1. 2H delafossite CuGaO₂, -1.5% equibiaxial strain in (0001): PET-MAD-S 1.6 (machine-learned potential) cell volume per atom 10.6 Å³ per atom [measured: unstrained CuGaO2 (R-3m): volume 11.32 Å³/atom (diffraction)]
2. W₂MoNbSe₈ [P3m1], P = 4 GPa: GFN1-xTB (tight binding) cell volume per atom 17.6 Å³ per atom
3. CoNiTi2O6 [R3], +3.6% uniaxial strain along [0001]: DFT-PBEsol (remark: not the ground state) cell volume per atom 10.0 Å³ per atom
4. LuTiCo11 [Imm2]: DFT-PBE cell volume per atom 12.3 Å³ per atom
5. Ge3Si [P3m1]: DFT-r2SCAN cell volume per atom 22.1 Å³ per atom
6. WMoTe4 [P21/m], -3.6% uniaxial strain along [010]: PBE+D3(BJ) cell volume per atom 24.5 Å³ per atom
7. SrYNiO₄ [Pnma]: PBE+U cell volume per atom 12.8 Å³ per atom
8. Hg₆ZnSeTe₆ [R3m], under uniaxial strain of +1% in the [0001] direction: optB88-vdW cell volume per atom 34.9 Å³ per atom